Benchmark for FePSe3 (R-3)

Lattice constant a
- calculated, r2SCAN+rVV10: 6.083 Å
- measured: 6.257 Å (295 K, powder X-ray diffraction)
- measured: 6.26 Å (trigonal layered MPX3, 300 K, hexagonal setting, powder XRD)
- measured: 6.27 Å
- measured: 6.262 Å (15 K, neutron powder diffraction)

Band gap
- calculated, r2SCAN+rVV10: 0.70 eV
- calculated, r2SCAN meta-GGA: 0.55 eV
- measured: 1.3 eV (optical gap, rhombohedral)

Lattice constant c
- calculated, r2SCAN+rVV10: 18.74 Å
- measured: 19.799 Å (295 K, powder X-ray diffraction)